First-principles data

* tetragonal Ba3Ir2O7 (barium iridium oxide) [I4/mmm]: r2SCAN meta-GGA modulus of rigidity (G) 61.4 GPa, Young's modulus (Y) 161 GPa, ν 0.31, mass density 8.72 g/cc, modulus of hydrostatic compression 139 GPa, universal anisotropy index (5G_V/G_R + K_V/K_R − 6) 0.26
* hexagonal intermetallic Sc3NiIr2Al3 [P-62m]: r2SCAN meta-GGA modulus of rigidity (G) 31.3 GPa, Young's modulus (Y) 87.4 GPa, ν 0.39, mass density 7.37 g/cc, modulus of hydrostatic compression 138 GPa, universal anisotropy index (5G_V/G_R + K_V/K_R − 6) 3.1
* Zr2RuPtBi2 [I-42d]: r2SCAN meta-GGA modulus of rigidity (G) 55.5 GPa, Young's modulus (Y) 146 GPa, ν 0.32, mass density 11.1 g/cc, modulus of hydrostatic compression 135 GPa, universal anisotropy index (5G_V/G_R + K_V/K_R − 6) 0.01
* tetragonal intermetallic BaSr8Ca4 [I4/m]: r2SCAN meta-GGA modulus of rigidity (G) 6.8 GPa, Young's modulus (Y) 17.5 GPa, ν 0.28, mass density 2.42 g/cc, modulus of hydrostatic compression 13.5 GPa, universal anisotropy index (5G_V/G_R + K_V/K_R − 6) 5.5
* rhombohedral intermetallic YZr3Fe8 [R3m]: r2SCAN meta-GGA modulus of rigidity (G) 76.0 GPa, Young's modulus (Y) 190 GPa, ν 0.25, mass density 7.31 g/cc, modulus of hydrostatic compression 125 GPa, universal anisotropy index (5G_V/G_R + K_V/K_R − 6) 0.08
* rhombohedral intermetallic CaNi2Sn [R-3m]: r2SCAN meta-GGA modulus of rigidity (G) 33.6 GPa, Young's modulus (Y) 86.9 GPa, ν 0.29, mass density 5.79 g/cc, modulus of hydrostatic compression 62.1 GPa, universal anisotropy index (5G_V/G_R + K_V/K_R − 6) 2.3
* tetragonal ordered SrIn0.8Ga0.2 [P4/mmm]: r2SCAN meta-GGA modulus of rigidity (G) 20.1 GPa, Young's modulus (Y) 49.6 GPa, ν 0.24, mass density 4.94 g/cc, modulus of hydrostatic compression 31.4 GPa, universal anisotropy index (5G_V/G_R + K_V/K_R − 6) 1.9
* Fe4Rh2Ir3 [C2/m]: r2SCAN meta-GGA modulus of rigidity (G) 117 GPa, Young's modulus (Y) 302 GPa, ν 0.29, mass density 13.9 g/cc, modulus of hydrostatic compression 241 GPa, universal anisotropy index (5G_V/G_R + K_V/K_R − 6) 0.89
* triclinic PbMoO3(SeO3) [P-1]: r2SCAN meta-GGA modulus of rigidity (G) 22.5 GPa, Young's modulus (Y) 58.5 GPa, ν 0.30, mass density 5.98 g/cc, modulus of hydrostatic compression 41.7 GPa, universal anisotropy index (5G_V/G_R + K_V/K_R − 6) 1.5 [lab value: PbMoO3(SeO3) (triclinic): density 6.071 g/cm³ (calculated from X-ray cell)]
* cubic CrMnCoSi (chromium manganese cobalt silicide) [F-43m]: r2SCAN meta-GGA modulus of rigidity (G) 105 GPa, Young's modulus (Y) 260 GPa, ν 0.24, mass density 7.21 g/cc, modulus of hydrostatic compression 164 GPa, universal anisotropy index (5G_V/G_R + K_V/K_R − 6) 0.79
* triclinic C23H18Ag2N12 [P1]: r²SCAN+rVV10 modulus of rigidity (G) 3.9 GPa, Young's modulus (Y) 10.7 GPa, ν 0.37, mass density 1.79 g/cc, modulus of hydrostatic compression 12.9 GPa, universal anisotropy index (5G_V/G_R + K_V/K_R − 6) 4.8
* orthorhombic GeSe [Pmmn]: r2SCAN meta-GGA modulus of rigidity (G) 20.0 GPa, Young's modulus (Y) 47.9 GPa, ν 0.20, mass density 5.30 g/cc, modulus of hydrostatic compression 17.6 GPa, universal anisotropy index (5G_V/G_R + K_V/K_R − 6) 9.0 [lab value: GeSe (Pnma): bulk modulus 37.9 GPa; GeSe (orthorhombic, Pnma): density 5.6 g/cm³ (298 K)]
* cubic intermetallic Pt7Sn [Fm-3m]: r2SCAN meta-GGA modulus of rigidity (G) 48.7 GPa, Young's modulus (Y) 137 GPa, ν 0.41, mass density 19.5 g/cc, modulus of hydrostatic compression 244 GPa, universal anisotropy index (5G_V/G_R + K_V/K_R − 6) 0.07
* LaPd3Si [P4mm]: r2SCAN meta-GGA modulus of rigidity (G) 34.1 GPa, Young's modulus (Y) 93.6 GPa, ν 0.37, mass density 8.58 g/cc, modulus of hydrostatic compression 118 GPa, universal anisotropy index (5G_V/G_R + K_V/K_R − 6) 1.1
* monoclinic Cr3(PO4)2 [P21/c]: r²SCAN+U modulus of rigidity (G) 45.9 GPa, Young's modulus (Y) 120 GPa, ν 0.31, mass density 3.75 g/cc, modulus of hydrostatic compression 103 GPa, universal anisotropy index (5G_V/G_R + K_V/K_R − 6) 0.99
* tetragonal ErPd2Si2 (erbium palladium silicide) [I4/mmm]: r2SCAN meta-GGA modulus of rigidity (G) 56.9 GPa, Young's modulus (Y) 151 GPa, ν 0.33, mass density 8.67 g/cc, modulus of hydrostatic compression 143 GPa, universal anisotropy index (5G_V/G_R + K_V/K_R − 6) 0.29
* cubic Sc4CO3 [Pm-3m]: r2SCAN meta-GGA modulus of rigidity (G) 140 GPa, Young's modulus (Y) 337 GPa, ν 0.20, mass density 4.37 g/cc, modulus of hydrostatic compression 189 GPa, universal anisotropy index (5G_V/G_R + K_V/K_R − 6) 0.05
* monoclinic intermetallic Ni7Pt5 [P2]: r2SCAN meta-GGA modulus of rigidity (G) 85.3 GPa, Young's modulus (Y) 226 GPa, ν 0.33, mass density 14.9 g/cc, modulus of hydrostatic compression 217 GPa, universal anisotropy index (5G_V/G_R + K_V/K_R − 6) 0.76
* orthorhombic ZnSiAsP [I212121]: r2SCAN meta-GGA modulus of rigidity (G) 53.8 GPa, Young's modulus (Y) 133 GPa, ν 0.24, mass density 4.11 g/cc, modulus of hydrostatic compression 84.8 GPa, universal anisotropy index (5G_V/G_R + K_V/K_R − 6) 0.49
* monoclinic KCoCrSe3 (potassium cobalt chromium selenide) [P21/m]: r2SCAN meta-GGA modulus of rigidity (G) 18.9 GPa, Young's modulus (Y) 46.9 GPa, ν 0.24, mass density 4.43 g/cc, modulus of hydrostatic compression 28.3 GPa, universal anisotropy index (5G_V/G_R + K_V/K_R − 6) 1.1
* orthorhombic intermetallic Ta6Cr5Mn [Immm]: r2SCAN meta-GGA modulus of rigidity (G) 86.7 GPa, Young's modulus (Y) 229 GPa, ν 0.32, mass density 13.2 g/cc, modulus of hydrostatic compression 212 GPa, universal anisotropy index (5G_V/G_R + K_V/K_R − 6) 0.44
* PbCu(SO4)(OH)2 [P21/m]: r²SCAN+rVV10 modulus of rigidity (G) 20.5 GPa, Young's modulus (Y) 54.5 GPa, ν 0.33, mass density 5.44 g/cc, modulus of hydrostatic compression 51.3 GPa, universal anisotropy index (5G_V/G_R + K_V/K_R − 6) 1.5 [lab value: density 5.3 g/cm³ (linarite)]
* tetragonal intermetallic TaNi6Zn [P4/mmm]: r2SCAN meta-GGA modulus of rigidity (G) 98.4 GPa, Young's modulus (Y) 257 GPa, ν 0.30, mass density 10.8 g/cc, modulus of hydrostatic compression 218 GPa, universal anisotropy index (5G_V/G_R + K_V/K_R − 6) 0.96
* rhombohedral intermetallic Y2Mg17 [R-3m]: r2SCAN meta-GGA modulus of rigidity (G) 31.1 GPa, Young's modulus (Y) 74.7 GPa, ν 0.20, mass density 2.16 g/cc, modulus of hydrostatic compression 41.2 GPa, universal anisotropy index (5G_V/G_R + K_V/K_R − 6) 0.05